Computed values

Q: What does DFT-PBEsol give for a Cl dopant on a B site in CrB-type NbB (substitution level 1/14)?
A: The density of states N(E) averaged over approximately EF ± 0.4 eV is 0.354 states/eV per atom.

Q: What does DFT-r2SCAN give for Mo₈IrRuPt₄Ni₂ in Imm2, orthorhombic?
A: The density of states N(E) averaged over approximately EF ± 0.4 eV is 0.881 states/eV per atom and the ΔH_mix relative to Mo₄RuPt₂Ni (Amm2) and Mo₄IrPt₂Ni (Amm2) is 0.034 meV/atom.

Q: What does DFT-PBEsol give for the aluminum antimonide AlSb in P4₂/mnm, tetragonal?
A: The mean atomic volume is 31 Å3/atom.
In experiments on AlSb (F-43m), the volume is 28.86 Å³/atom (diffraction).

Task: estimate the DFT (LDA) result for the (110) surface plane of intermetallic SrAuBi in F4̄3m, cubic (7.5 Å thin film).
Answer: IP 3.9 eV

Q: What does DFT-HSE06 give for Mg3Zn18S9P2Te10 in Cm (close pair) (remark: doubtful: it includes the strain energy of another functional's geometry)?
A: The E_int of the pair (< 0 for attraction) is -0.015 eV.

Q: What does DFT-r2SCAN give for intermetallic Mo₄Rh₈Co₃Ni in Cm, monoclinic?
A: The net magnetic moment μ is 0.3 μ_B/atom.

Task: estimate the DFT-HSE06 result for the (110) surface of ZrAg5 in P4/mmm (6.2 Å film).
Answer: electron work function 4.0 eV

Task: estimate the vdW-DF-C09 result for Pt substituting for Ag (14-fold site) in LaAg8Cu4 in C2/m (1 in 16) (remark: doubtful: it includes the strain energy of another functional's geometry).
Answer: substitution energy -0.6 eV

Q: What does HSEsol give for the (112̄0) surface plane of CdInSbS in R3m, rhombohedral (4.4 Å thin film)?
A: The computed smallest direct gap is 2.592 eV.

Task: estimate the MS-PBEl result for the indium tin telluride InSn₂Te₄ in I4̄2d, tetragonal (remark: doubtful: it includes the strain energy of another functional's geometry).
Answer: ΔEf -0.2 eV/atom

Task: estimate the DFT-r2SCAN result for the (11-20) surface of LaRhCuZn in R3m (4.3 Å film).
Answer: mean nearest-neighbour (NN) spacing 2.548 Å, z_max − z_min of the slab's atomic positions 2.554 Å and shortest interatomic contact 2.436 Å

Task: estimate the DFT-PBEsol result for the (100) surface plane of Pr₂NBi in P4/nmm, tetragonal (4.6 Å thin film).
Answer: electron work function 2.9 eV

Task: estimate the DFT-r2SCAN result for a neutral Ir vacancy defect (site 3 of 3) in iridium nickel silicide Ir₃NiSi₂ in P4̄m2, tetragonal (supercell of 24 atoms).
Answer: density of states N(E) averaged over approximately EF ± 0.4 eV 0.567 states/eV per atom

Q: What does DFT-PBEsol give for the (010) surface plane of intermetallic Ru₃Pt₂Ni in Cm, monoclinic (4.1 Å thin film)?
A: The mean nearest-neighbour (NN) spacing is 2.448 Å, the z_max − z_min of the slab's atomic positions is 2.748 Å and the shortest interatomic contact is 2.308 Å.

Q: What does DFT-r2SCAN give for intermetallic Sc₅In₂Al in I4/mmm, tetragonal?
A: The density of states N(E) averaged over approximately EF ± 0.2 eV is 1.097 states/eV per atom.

Q: What does HSE06+D3(BJ) give for a free-standing 2D crystal of strontium thorium bromide SrThBr₆ in Pmma, orthorhombic (1L)?
A: The computed smallest direct gap is 3.816 eV and the orientationally averaged effective hole mass (harmonic average) is 0.942 m₀.

Q: What does DFT (LDA) give for Sn substituting for In in AuCuIn in I4mm (20% Sn)?
A: The density of states N(E) averaged over approximately EF ± 0.4 eV is 0.307 states/eV per atom.

Q: What does DFT-r2SCAN give for the (100) surface plane of intermetallic RhNi in I4₁/amd, tetragonal (5.4 Å thin film) (remark: doubtful)?
A: The net magnetic moment μ is 0.8 μ_B/atom.

Q: What does DFT-r2SCAN give for the (010) surface of PdNi2B in Cmcm (8.3 Å film)?
A: The computed energy band gap is 0.0 eV.

Task: estimate the DFT-r2SCAN result for a neutral Si vacancy (site 5 of 8) in SnGe5Si8 in Cm (28-atom cell, from the pure elements).
Answer: formation energy 2.0 eV

Q: What does vdW-DF2 give for the (100) surface of TiVAs in P4/nmm (7.1 Å film)?
A: The density of states N(E) averaged over approximately EF ± 0.2 eV is 0.840 states/eV per atom.

Q: What does DFT-PBEsol give for Hf₅ZrP₂As₂ in Amm2, orthorhombic?
A: The density of states N(E) averaged over approximately EF ± 0.4 eV is 0.559 states/eV per atom and the ΔH_mix relative to Hf₃PAs (Cmcm) and Zr₃PAs (Cmcm) is 4.613 meV/atom.

Task: estimate the optB88-vdW result for the (010) surface of HfZr2N in Immm (10.9 Å film) (remark: doubtful: it includes the strain energy of another functional's geometry).
Answer: surface formation energy 1.9 J m-2

Q: What does DFT-r2SCAN give for Mg₅STeSe₃ in Cm, monoclinic?
A: The ΔH_mix relative to Mg₅SSe₄ (Imm2) and Mg₅STe₄ (Imm2) is 8.416 meV/atom.